Computed values

Formula; Symmetry; System; Theory; Remark; Result; experiment
TiS₂; P3̄m1; -; PBE+D3(BJ); -; "density of states within about 0.2 eV of the Fermi level 0.180 states/eV per atom; mean Fermi velocity 3.354 10⁵ m/s; shear modulus (Hill average) 35.86 GPa; Young's modulus (Hill average) 85.53 GPa; energy relative to the Fd-3m structure -19.55 meV/atom; Poisson's ratio (Hill average) 0.193"; -
MoTiK₂O₆; P4/mmm; under 5 GPa; r2SCAN meta-GGA; -; volume 12 Å³/atom; -
MoV₂TaCN₃; P3m1; -; r2SCAN+rVV10; -; density of states at the Fermi level 0.252 states/eV per atom; -
alpha-FeBiO₃; -; (0001) biaxial strain, ε = -0.75%; DFT (PBEsol); doubtful; electron effective mass 4.83 m_e; -
Mg₂CaSb₂; P3̄m1; -; HSE06@PBE; -; theoretical band gap 1.4 eV; -
Al₃GaN₄; Pm; -; DFT (PBEsol); without LO-TO splitting; highest zone-center phonon 727 cm-1; -
BaSrHf2O6; P4/mmm; +1.6% biaxial strain in the (001) plane, other dimensions held; vdW-DF-cx; -; theoretical smallest direct gap 3.765 eV; -
Al₁₀WTa; P312; uniaxially strained by -1.2% along [112̄0]; EAM (force field); -; "energy relative to the unstrained cell 0.486 meV/atom; uniaxial stress, positive in tension -0.817 GPa"; -
NdLaO₃; P3m1; -; SevenNet-0+D3(BJ) (machine-learned potential); -; formation energy -3.5 eV/atom; -
TaPtTe4; P2/m; -; rev-vdW-DF2; doubtful: it includes the strain energy of another functional's geometry; formation energy -0.2 eV/atom; -
bcc Co; -; -; r2SCAN meta-GGA; -; volume 11 Å³/atom; Co (Fm-3m): volume 11.17 Å³/atom (diffraction)
NbSiC₂; P6₃mc; -; SevenNet-0 (machine-learned potential); doubtful: it relaxed to a cell whose proportions differ from the given one's by over 8%; elastic constant C44 65.35 GPa; -
LuLaO₃; P3m1; -; DFT (PBEsol); -; volume 14 Å³/atom; -
Ca2SnSb; Amm2; +2.4% biaxial strain in the (010) plane, other dimensions held; DFT-LDA; doubtful; energy relative to the unstrained cell 9.612 meV/atom; -
GeTe; -; 2D sheet; optB88-vdW; without LO-TO splitting; highest zone-center phonon 182 cm-1; -
Ba2SiGeF12; C2/m; -; DFT (PBEsol); -; theoretical band gap 6.0 eV; -
InSc₄N₅; R3̄m; (101̄0) biaxial strain, ε = +0.75%; DFT (PBE); -; strain normal to the (10-10) plane -0.374 %; -
LuYSi₂O₇; C2/c; -; r2SCAN meta-GGA; -; electron effective mass 0.51 m_e; -
MgZn2N2; P-3m1; -; PET-OMAD-S (machine-learned potential); -; volume 11 Å³/atom; -
zinc-blende ZnSe; F-43m; -1% biaxial strain in the (001) plane; PBEsol0; -; theoretical smallest direct gap 2.527 eV; unstrained ZnSe (F-43m): band gap 2.71 eV (direct)
CdZnSSe; Cm; -; DFT (PBE); -; hole mass (harmonic mean over directions) 0.296 m_e; -
TlMnF3; Pm-3m; +2.25% uniaxial strain along [001], other dimensions held; TPSS; -; magnetic moment 0.0 μB/atom; -
Zn₃HgTe₄; P3m1; -; HSE06@PBE; -; theoretical band gap 1.0 eV; -
Pb₄SSeTe₂; Pmm2; under biaxial strain of +1.6% in the (001) plane, other dimensions fixed; r2SCAN meta-GGA; -; hole mass (harmonic mean over directions) 0.145 m_e; -